First-principles data

## MgRh2Al (P4/mmm)
PBEsol results
Debye temperature (elastic): 480.1 K

## chalcopyrite silver gallium sulfide (I-42d, #122), under biaxial strain of +1.5% in the (110) plane
HSE06 results
remark: without LO-TO splitting
ω_max(Γ): 355 1/cm
lab value: unstrained AgGaS2 (I-42d): highest zone-centre phonon 368 cm⁻¹ (a transverse E mode)